Calculated properties

formula; symmetry; system; experiment; theory; remark; result
SnZr₂HfO₈; C222, #21; -; -; MACE-MPA-0+D3(BJ) (machine-learned potential); -; formation energy -3.14 eV per atom
Sn₂CGe; Pmm2, #25; -; -; LDA; -; density of states within about 0.2 eV of the Fermi level 0.456 states/eV per atom
Ni₂Pt; Cmcm, #63; -; -; r2SCAN; -; theoretical band gap 0.00 eV
CrKAs; P4/nmm, #129; -; -; r2SCAN; doubtful: it includes the strain energy of another functional's geometry; formation energy -0.33 eV per atom
rutile GeO₂; -; -; volume = 9.20 Å³/atom (diffraction); MACE-MPA-0+D3(BJ) (machine-learned potential); -; volume 9.6 Å³ per atom
B27 TiSi; -; +3% biaxial strain in the (100) plane, other dimensions held; -; PBE; -; density of states within about 0.2 eV of the Fermi level 0.327 states/eV per atom
AlScAs₂; R3m, #160; -; -; PBE; -; formation energy -0.63 eV per atom
Si₄C₃Ge; P-43m, #215; -; -; PW91; doubtful: it includes the strain energy of another functional's geometry; formation energy 0.20 eV per atom
Ru₂Th; Fd-3m, #227; +2% biaxial strain in the (001) plane; unstrained Ru2Th (Fd-3m): volume = 18.67 Å³/atom (diffraction); r2SCAN; -; volume 18.6 Å³ per atom
ZnIn2SiO6; R-3; +1% biaxial strain in the (0001) plane; -; PBE; -; "energy relative to the unstrained cell 2.399 meV/atom; mean in-plane stress, positive in tension 3.830 GPa"
FePd; R-3m; -; FePd (P4/mmm): ordered moment = 3.01 μB (for Fe, extrapolated from room temperature to 0 K, by neutron diffraction); PBEsol; -; "density of states within about 0.2 eV of the Fermi level 0.921 states/eV per atom; mean Fermi velocity 3.659 10⁵ m/s; spin polarisation near the Fermi level -68.94 %; largest spin moment on one atom 2.953 μB"
rock-salt PbTe; -; -; volume = 33.90 Å³/atom (diffraction); MS2; -; volume 33.3 Å³ per atom